DFT results

[GGA-PBE] O2 Si1 in I41/amd: calculated direct band gap = 6.420 eV [experiment: O2 Si1 (P42/mnm): optical gap 8.75 eV (single crystal, 290 K, optical absorption threshold)]
[LDA] Mo1 Ni1 in P4/mmm: ΔHf = -0.02 eV atom⁻¹
[PET-OMat-S (machine-learned potential)] Cd1 S1 Se1 Sn1, 2D sheet, both in-plane lattice constants changed by -1.6% (remark: without LO-TO splitting): top zone-centre optical mode = 261 cm^-1
[r²SCAN] C2 Pb5 Si1 in P3m1, under biaxial strain of +1.5% in the (0001) plane: DOS near EF (about ±0.2 eV) = 0.461 states/eV per atom, total energy per atom referenced to zero strain = 3.669 meV atom⁻¹, mean biaxial stress (tension positive) = 1.858 GPa